DFT results

We ran PET-MAD-S 1.6 (machine-learned potential) on Cd5HgTe6 in C2/m (at 2 GPa) and found that its volume per atom is 28 Å³ per atom.
We ran r2SCAN meta-GGA on zinc blende CdS and found that its volume per atom is 26 Å³ per atom. Experiment gives it a volume of 24.81 Å³/atom (diffraction).
When SrCdAsI in Pmm2, No. 25 is calculated with SevenNet-l3i5+D3(BJ) (machine-learned potential) (remark: doubtful: it relaxed to a cell whose proportions differ from the given one's by over 8%), the volume per atom is 40 Å³ per atom.
We ran GGA-PBEsol on CuZnS2 in P3m1, No. 156 (ε_biax = +1% in the (0001) plane) and found that its volume per atom is 18 Å³ per atom.
When PbAs2Nb2O9 in I4/mmm, No. 139 is calculated with PBE+D3(BJ), the volume per atom is 12 Å³ per atom.
We ran MEAM (force field) on Co5Pd3 in Pm, No. 6 (ε_biax = -1% in the (100) plane) and found that its volume per atom is 12 Å³ per atom.
When 3R-WS2 (ε_biax = -1.5% in the (0001) plane) is calculated with PET-OMAD-S+D3(BJ) (machine-learned potential), the volume per atom is 16 Å³ per atom. When unstrained WS2 (R3m) is measured, the volume is 17.74 Å³/atom (diffraction).
When ordered Mo3Al0.5Ga0.5 in Pm-3, No. 200 is calculated with PET-MAD-S 1.6 (machine-learned potential), the volume per atom is 15 Å³ per atom.
We ran GGA-PBE on Pb2CGe in P63mc, No. 186 (+2.4% uniaxial deformation along [1-100]) and found that its volume per atom is 26 Å³ per atom.
We ran Stillinger-Weber (force field) on Cd5S4Se in Cm and found that its volume per atom is 25 Å³ per atom.
When Be3CdS2Te2 in R3m, No. 160 is calculated with MACE-MPA-0 (machine-learned potential), the volume per atom is 22 Å³ per atom.
When Al2B3N4P in R3m, No. 160 is calculated with PBE+D3(BJ), the volume per atom is 9 Å³ per atom.
When ordered Hg0.5Zn0.5Te in R3m, No. 160 is calculated with r2SCAN meta-GGA, the volume per atom is 32 Å³ per atom.
When TaSbO5 in I4mm is calculated with SevenNet-l3i5 (machine-learned potential), the volume per atom is 19 Å³ per atom.
We ran PET-MAD-S 1.6 (machine-learned potential) on CdCu3S3Se in Amm2, No. 38 and found that its volume per atom is 20 Å³ per atom.
We ran GGA-PBEsol on ordered Ta0.5Nb0.5Al3 in C2/m, No. 12 (ε_biax = +3.6% in the (001) plane) and found that its volume per atom is 16 Å³ per atom.